DFT results

formula  space group  system  functional  remark  result  lab value
HgO  P3221  -  HSE12s  -  calculated lowest direct band-gap energy E_dir 2.839 eV  -
ScNbO4  C2/c  -  MN12-SX  -  calculated lowest direct band-gap energy E_dir 5.336 eV  ScNbO4 (monoclinic wolframite-type, P2/c): band gap = 4.8 eV (powder, UV-vis diffuse reflectance)
Zr2TiS3H3Br3  Cm  -  HSE06+D3(BJ)  -  calculated lowest direct band-gap energy E_dir 2.507 eV  -
Au2Ga2S3Se  C2  at the lattice parameters of Ag2Ga2S3Se  DFT (PBEsol)  -  calculated lowest direct band-gap energy E_dir 0.781 eV  -
C2BrNO  P-1  at a pressure of 3 GPa  r2SCAN+D3(BJ)  -  calculated lowest direct band-gap energy E_dir 2.676 eV  -
Cs2NaRhF6  Fm-3m  biaxial ε_∥ = +3%, (001) plane  hybrid DFT (HSE06)  -  calculated lowest direct band-gap energy E_dir 4.358 eV  -
Al2SiS  I-42d  -  DD-RSH-CAM  -  calculated lowest direct band-gap energy E_dir 2.134 eV  -
Ca2BN2Br  R-3m  -  GLLB-SC  -  calculated lowest direct band-gap energy E_dir 5.950 eV  -
ordered GaAs0.8Sb0.2  I-4m2  -  r2SCAN0  -  calculated lowest direct band-gap energy E_dir 1.910 eV  -
Sn4SSeTe2  R3m  -  HSE03  -  calculated lowest direct band-gap energy E_dir 0.293 eV  -
ordered CaS0.5Se0.5  R-3m  -  hybrid DFT (HSE06)  -  calculated lowest direct band-gap energy E_dir 3.998 eV  -
Al3PAsSb  Cm  under +2.25% shear between [010] and [001]  hybrid DFT (HSE06)  -  calculated lowest direct band-gap energy E_dir 1.467 eV; strain energy 1.688 meV/atom; shear stress τ 0.998 GPa  -
BaSrScAsO6  F-43m  -  GW (G0W0@r2SCAN)  -  calculated lowest direct band-gap energy E_dir 5.667 eV  -
ZnBr3  C2  -  HSE12  -  calculated lowest direct band-gap energy E_dir 4.115 eV; m_h* (harmonic average over directions) 2.620 mₑ; Voigt–Reuss–Hill shear modulus 3.34 GPa; VRH-averaged elastic modulus E 7.89 GPa; Hill-averaged Poisson ratio 0.183; isotropic aggregate V_P 1.575 km s⁻¹  -
Cd6Zn2SSe7  P3m1  +1.5% biaxial strain in the (0001) plane  HISS  -  calculated lowest direct band-gap energy E_dir 2.083 eV; strain energy 3.602 meV/atom; average of the two in-plane principal stresses (tension taken as positive) 1.425 GPa  -
ZnSiPSb  Cc  biaxial ε_∥ = -0.75%, (001) plane  DFT (PBEsol)  -  calculated lowest direct band-gap energy E_dir 0.839 eV  -
ordered MgS0.8Se0.2  R3m  -  hybrid DFT (HSE06)  -  calculated lowest direct band-gap energy E_dir 3.728 eV; m_h* (harmonic average over directions) 0.704 mₑ  -
4H-SiC  P63mc  -1.5% biaxial strain in the (11-20) plane  GFN1-xTB (tight binding)  -  calculated lowest direct band-gap energy E_dir 3.124 eV  unstrained SiC (cubic, F-43m): smallest direct gap = 6.0 eV (300 K)
NaLaSnO4  P4/nmm  -  SOGGA11  -  calculated lowest direct band-gap energy E_dir 3.081 eV  -
A-type Y2O3  -  -  hybrid DFT (HSE06)  -  calculated lowest direct band-gap energy E_dir 6.029 eV  Y2O3 (Ia-3): band gap = 5.6 eV (approximate value)
tetragonal PtO  -  -  hybrid DFT (HSE06)  -  calculated lowest direct band-gap energy E_dir 0.973 eV  -
Y2AlGaN4  C2/m  -  DFT (PBEsol)  -  calculated lowest direct band-gap energy E_dir 1.641 eV  -
Rb2SiP2  Ibam  -  hybrid DFT (HSE06)  -  calculated lowest direct band-gap energy E_dir 2.550 eV  -
CuGe2P3  Imm2  -  hybrid DFT (HSE06)  doubtful  calculated lowest direct band-gap energy E_dir 0.643 eV  CuGe2P3 (E1, F-43m): optical gap = 0.9 eV (powder, 300 K, diffuse reflection)
Cs2ThSnS4  P2/m  -  hybrid DFT (HSE06)  -  calculated lowest direct band-gap energy E_dir 2.283 eV  -
Mg3Zn3S4Se2  P4mm  at the lattice parameters of Mg3Cd3S4Se2  hybrid DFT (HSE06)  -  calculated lowest direct band-gap energy E_dir 1.662 eV  -
ZnHfN2  P3m1  at a pressure of 5 GPa  QSGW  -  calculated lowest direct band-gap energy E_dir 4.051 eV  -
RbNa2CuO2  I4mm  -  LDA+U  -  calculated lowest direct band-gap energy E_dir 2.276 eV  -
In2TiF6  C2/m  under +3% shear between [001] and [010]  TPSSh  -  calculated lowest direct band-gap energy E_dir 2.194 eV  -
Ga2AlB2N5  R3m  -  LAK  -  calculated lowest direct band-gap energy E_dir 3.639 eV  -
RaBaSe2  R-3m  at the lattice parameters of RaSrSe2  hybrid DFT (HSE06)  -  calculated lowest direct band-gap energy E_dir 2.907 eV  -
HgBeS2  Cm  -  hybrid DFT (HSE06)  -  calculated lowest direct band-gap energy E_dir 2.123 eV  -